DFT results

| formula | symmetry | system | experiment | method | V/N [Å³ per atom] |
|---|---|---|---|---|---|
| CdI2-type NiO$_{2}$ | - | - | - | DFT-LDA | 9.1 |
| MoAl12 | Im-3 | -1% uniaxial strain along [111] | - | SevenNet-0 (machine-learned potential) | 16.7 |
| hexagonal HfSiO$_{4}$ | #187 | ε$_{biax}$ = -1% in the (10-10) plane | unstrained HfSiO4 (I41/amd): volume 10.73 Å³/atom (diffraction) | DFT (PBEsol) | 22.8 |
| hexagonal TaWTiN$_{3}$ | #190 | - | - | MACE-MPA-0 (machine-learned potential) | 10.5 |
| tetragonal GaSb | #123 | - | - | DFT (PBE) | 25.2 |
| 2H-WTe2 | P63/mmc | - | - | rev-vdW-DF2 | 25.5 |
| monoclinic GeSi$_{2}$ | #12 | - | - | DFT (PBEsol) | 21.0 |
| tetragonal ordered W$_{0.5}$Mo$_{0.5}$O$_{3}$ | #123 | - | - | DFT (PBE) | 14.1 |